{"compound": "HoCoGa5", "space_group": "P4/mmm, No. 123", "method": "DFT (r2SCAN)", "volume per atom [A^3/atom]": 16.7}
{"compound": "orthorhombic CaMnO3", "method": "hybrid DFT (HSE06)", "volume per atom [A^3/atom]": 10.2}
{"compound": "LiGa2Al3Te2Se6", "space_group": "C2, No. 5", "method": "r2SCAN+rVV10", "volume per atom [A^3/atom]": 25.7}
{"compound": "CeSi", "space_group": "Pnma", "method": "DFT (r2SCAN)", "volume per atom [A^3/atom]": 24.4, "measured": "volume = 24.42 Å³/atom (diffraction)"}
{"compound": "GeS", "space_group": "P213", "method": "DFT (r2SCAN)", "volume per atom [A^3/atom]": 23.2, "measured": "GeS (Pnma): volume = 20.48 Å³/atom (diffraction)"}
{"compound": "BaMg3Sb3", "space_group": "P63/mmc, No. 194", "method": "DFT (r2SCAN)", "volume per atom [A^3/atom]": 33.3}
{"compound": "V2W8Mo2O35", "space_group": "P-1, No. 2", "method": "r2SCAN+rVV10", "volume per atom [A^3/atom]": 13.3}
{"compound": "Y2Te3", "space_group": "R-3m", "method": "DFT (r2SCAN)", "volume per atom [A^3/atom]": 36.0}